First-principles data

According to r2SCAN+D3(BJ)-ATM+SOC, a neutral missing La atom in LaPd₅Al₂ intermetallic in No. 139 (32-atom cell, from the pure elements) (remark: doubtful: it includes the strain energy of another functional's geometry) has a defect formation enthalpy ΔH_f of 4.40 eV.

According to DFT-r2SCAN, neutral antisite Zn on the Be sublattice in beryllium cadmium zinc sulfide (BeCdZn₂S₄) in No. 160 (32-atom cell, from the pure elements) has a defect formation enthalpy ΔH_f of 0.07 eV.

According to r2SCAN+D3(BJ), the (100) facet of Ir₃Zn intermetallic in No. 139 (3.8 Å film) has a density of electronic states g(E) within roughly 0.2 eV on either side of the Fermi level of 0.858 states/eV per atom.

At the DFT-r2SCAN level, an Ag-for-Co substitution in C15 TiCo₂ (1 in 16) shows a substitutional energy of 1.85 eV.

According to DFT-r2SCAN, Te substituting for Se (site 4 of 5) in Mo3VS3Se5 in P3m1 (1 in 15) (remark: doubtful: it includes the strain energy of another functional's geometry) has a substitutional energy of 0.84 eV.

At the DFT-r2SCAN level, a Sn-for-Te substitution in platinum telluride (PtTe₂) in No. 164 (1 in 18) shows a unit cell dimension a of 4.052 angstrom, a lattice parameter c of 5.396 angstrom, an average bond length at the dopant site (3 nearest neighbors) of 2.747 angstrom and a relative change in volume per atom of -2.200 %.

According to vdW-DF3-opt2, the (110) facet of ordered TiIn₀.₈Ga₀.₂ in No. 123 (8.3 Å film) has a vacuum work function of 4.28 eV.

At the DFT-HSE06 level, the (100) surface of TaNi7As2 in I4/mmm (3.7 Å film) shows a vacuum work function of 4.61 eV.

At the r2SCAN-L level, a Ti-for-Zr substitution in Zr₂Al₃ intermetallic in No. 43 (1 in 12) (remark: doubtful: it includes the strain energy of another functional's geometry) shows a substitutional energy of 0.56 eV.

According to TASK, nickel platinum sulfide (Ni₃PtS₄) in No. 69 has a density of electronic states g(E) within roughly 0.4 eV on either side of the Fermi level of 0.349 states/eV per atom.

According to DFT-r2SCAN, Cd substituting for Au in AuZnGe in F-43m (1 in 8) has a unit cell dimension a of 6.091 angstrom, an average bond length at the dopant site (8 nearest neighbors) of 2.765 angstrom and a relative change in volume per atom of 0.739 %.

According to HISS, the (010) facet of CuZn₃Ga intermetallic in No. 63 (11.5 Å film) has a calculated bandgap of 0.00 eV.

According to r2SCAN+rVV10, ZrCuAl intermetallic in No. 157 has a density of electronic states g(E) within roughly 0.4 eV on either side of the Fermi level of 0.448 states/eV per atom.

According to r2SCAN+rVV10, a Si-for-Al substitution in aluminum germanide (Al₆Ge₅) in No. 167 (1 in 24) (remark: doubtful) has a substitutional energy of 1.23 eV.

At the DFT-HSE06 level, Ag4AlGa3Se8 in P1 shows a cell volume per atom of 25.1 Å³ per atom.

At the DFT-PBEsol level, Y2Ni2Te in P-6m2 (remark: without LO-TO splitting) shows a maximum zone-center phonon frequency (no LO-TO splitting) of 260 1/cm.

According to DFT (LDA), Bi₅SbS₄Te₅ in No. 8 (remark: doubtful) has a hole conductivity effective mass (directional harmonic mean) of 0.286 mₑ.

According to DFT-r2SCAN, a (010) thin film of Cu₂GeTe₃ (about 13 Å thick) has a density of electronic states g(E) within roughly 0.2 eV on either side of the Fermi level of 0.148 states/eV per atom.

According to HSEsol, Y₃Ir₂Pd intermetallic in No. 12 has a density of electronic states g(E) within roughly 0.4 eV on either side of the Fermi level of 0.337 states/eV per atom.

At the rev-vdW-DF2 level, the (110) surface of Sr2CaBN3 in P4/mmm (5.2 Å film) shows an EA of 1.93 eV.

According to DFT-r2SCAN, a neutral missing Au atom in IrAu₂Zn₅ intermetallic in No. 12 (32-atom cell, from the pure elements) has a defect formation enthalpy ΔH_f of 0.43 eV.

According to rVV10, a nanosheet of GeS in No. 156 (3 layers) (remark: doubtful) has a calculated min. direct gap of 1.035 eV. Measurements on bulk GeS (Pnma) find a smallest direct gap of 1.6 eV (single crystal, room-temperature absorption).

According to DFT-HSE06, the (112̄0) facet of SrBeAsH in No. 156 (9.9 Å film) has a surface energy per unit area of 0.79 J m-2.

According to DFT-PBEsol, the (100) facet of LaAg₅Zn₇ intermetallic in No. 5 (13.7 Å film) has a surface energy per unit area of 1.17 J m-2.

At the SevenNet-l3i5 (machine-learned potential) level, the (100) facet of hafnium titanium germanide (Hf₂TiGe₂) in No. 127 (10.3 Å film) shows a surface energy per unit area of 1.90 J m-2.

According to DFT-PBEsol, P substituting for As (next to 4 Al) in GaAl3N2As2 in P3m1 (1 in 8) has a density of electronic states g(E) within roughly 0.4 eV on either side of the Fermi level of 0.125 states/eV per atom.

According to DFT-PBEsol, a Hg-for-Cd substitution in cadmium zinc selenide (Cd₃Zn₄Se₇) in No. 146 (1 in 6) has a substitutional energy of 0.74 eV.

At the DFT-HSE06 level, neutral antisite Mg on the Cu sublattice (site 1 of 3) in Mg₄RhCu₃ intermetallic in No. 123 (32-atom cell) shows a density of electronic states g(E) within roughly 0.4 eV on either side of the Fermi level of 0.325 states/eV per atom.

According to DFT-PBEsol, a neutral missing Ga atom in a sheet of gallium selenide (GaSe) (36-atom cell) has a total spin moment per cell of 0.998 μ_B and a maximum site-projected spin moment of 0.017 μ_B.

At the DFT-PBEsol level, a neutral Zn vacancy (site 2 of 2) in CdHgZn2Se4 in Pm (32-atom cell, from the pure elements) shows a defect formation enthalpy ΔH_f of 2.85 eV.

At the DFT-HSE06 level, ZrNbTaAu2 in Cmcm shows a density of electronic states g(E) within roughly 0.4 eV on either side of the Fermi level of 0.551 states/eV per atom and an enthalpy of mixing ΔH_mix from the I4/mmm end members Nb₂TaAu₂ and Zr₂TaAu₂ of -8.915 meV atom⁻¹.

At the DD-PBE0 level, fergusonite YNbO4 in C2/c shows a calculated largest eigenvalue gap in the neighborhood of the Fermi level of 5.809 eV and a calculated gap between the highest occupied and lowest unoccupied levels of 5.809 eV. In experiments on it, the optical gap is 4.3 eV (luminescence excitation spectrum).